VTaO5 (P21/c, No. 14), (100) facet, top layer O, then V and O, from the bulk band edges; DFT-r2SCAN; electron affinity: 6.19 eV
Sr5Ge2N6 (C2/c, No. 15), V_N defect, site 8f at 0.22 0.07 0.44; r²SCAN with HSE06 band edges; no. of unpaired e⁻ (charge +3): 0.00; no. of unpaired e⁻ (charge +2): 1; no. of unpaired e⁻ (charge +1): 0.00; no. of unpaired e⁻ (charge 0): 1
La2NBr2F (Ibam, No. 72), V_N defect, in the growth that favours it most; r²SCAN with HSE06 band edges (remark: further charges may be stable); defect formation energy ΔH_D,q (q = +3, E_F = E_V): -6.99 eV; defect formation energy ΔH_D,q (q = +2, E_F = E_V): -5.56 eV; defect formation energy ΔH_D,q (q = +1, E_F = E_V): -3.08 eV
Ag2SiS3 (P21/c, No. 14), (001) facet, top layer a half-occupied layer of Ag, then 2 S, Ag, S, 2 Si, S, Ag, 2 S and 2 Ag, from the bulk band edges; DFT-r2SCAN; electron affinity: 3.78 eV
AuLaOSe (Cmme, No. 67), (001) facet, top layer a half-occupied layer of Au, then Se, from the bulk band edges; DFT-r2SCAN; E_vac − E_VBM: 5.63 eV
Zr3C (R-3m, No. 166), (0001) facet, top layer Zr, then C; DFT-r2SCAN; vacuum work function: 4.55 eV
CsCl-type GaCo, dilute Cu dopant; DFT-r2SCAN (remark: it replaces Co); E_sol at the solubility limit: 0.39 eV; volume change ΔV: 4.1 Å³ per solute atom
Ag3VO4 (C2/c); DFT-r2SCAN; mean atomic volume: 14.4 Å³ per atom [experiment: volume 14.58 Å³/atom (100 K, diffraction)]
Rh5Sc2P2 (P4/mmm, No. 123), (001) facet, top layer a half-occupied layer of Sc, then P; DFT-r2SCAN; outward relaxation of surface Sc atoms relative to the slab center: -0.53 Å
ZrSiO4 (I41/amd), P on Si's site next to P on Si's site; DFT-HSE06; total magnetic moment in charge state +2: 0 Bohr magnetons; total magnetic moment in charge state 0: 0 Bohr magnetons; total magnetic moment in charge state -2: 0 Bohr magnetons
strontium disulfide (SrS2) (I4/mcm, No. 140), (100) facet, top layer a half-occupied layer of Sr, then S, from the bulk band edges; DFT-HSE06; electron affinity: 1.81 eV
alpha-quartz silicon dioxide, Mg_Si–Mg_Si; DFT-HSE06 (remark: Mg_Si–Mg_Si can rearrange into a lower defect; the host may rearrange around Mg_Si(0)); E_bind (Mg_Si⁰ + Mg_Si⁰ → (Mg_Si-Mg_Si)⁰, positive means attraction): 4.12 eV; E_bind (Mg_Si⁻¹ + Mg_Si⁰ → (Mg_Si-Mg_Si)⁻¹, positive means attraction): 3.23 eV
WAlO4 (Cmmm, No. 65), (111) facet, top layer 2 O, then AlW; r²SCAN+U; local moment on the tungsten atoms nearest the surface: 0.34 Bohr magnetons
monoclinic zirconium oxide, V_O defect; DFT-r2SCAN (remark: at or just beyond a band edge in HSE06); E(-1/-2) - E_VBM: 4.40 eV
SrxBa1−xWO4 (x = 0.75) (I41/a, No. 88), chemically disordered alloy; DFT-HSE06; theoretical band gap: 6.14 eV
V2SiO5 (Fddd), (011) surface, ending in half a plane of V over O, from the bulk band edges; r²SCAN+U; electron affinity: 4.20 eV
monoclinic hafnium dioxide, La_Hf–W_Hf; DFT-HSE06 (remark: some electrons of La_Hf–W_Hf(-4) may be the host's own; shallow levels aren't counted); minimum stable charge: -4 e
Ga2BaGe2O8 (P21/c, No. 14), N_O defect, site 4e at 0.01 0.08 0.3; r²SCAN with HSE06 band edges; E(0/-1) - E_VBM: 3.21 eV; E_CBM - E(0/-1): 2.11 eV
Ba2SiSe4 (P21/m, No. 11), P_Si defect, in the growth that favours it most; r²SCAN+rVV10 with HSE06 band edges (remark: further charges may be stable); energy of defect formation with the Fermi level at the gap centre: 0.89 eV
PtCa3Si3 (C2/m, No. 12), (20-1) facet, top layer Ca, then Ca and CaSi; DFT-r2SCAN; isotropic part of the surface stress tensor (positive for tension): 0.7 N/m
RhMgLa (Pnma, No. 62), (001) facet, top layer RhMgLa, then Mg; DFT-r2SCAN; vacuum work function: 2.81 eV
RbOH·H2O (Cmc21, No. 36), N_O defect, site 4a at 0 0.47 0.1, in the growth that favours it most; r²SCAN with HSE06 band edges; defect formation energy ΔH_D,q (q = +1, E_F = E_V): 2.13 eV; defect formation energy ΔH_D,q (q = 0, E_F = E_V): 3.66 eV; defect formation energy ΔH_D,q (q = -1, E_F = E_V): 5.91 eV
C6H4Cl3CsN2O3 (P21/m, No. 11), (110) facet, top layer a half-occupied layer of H, then 2 H, N, O, a half-occupied layer of H and OCl; r²SCAN+rVV10; surface energy σ: 0.20 J m-2
Zn4SeS3 (R3m), (10-116) surface, ending in Zn4SeS3 over Zn4SeS3, from the bulk band edges; DFT-r2SCAN; E_vac − E_VBM: 5.93 eV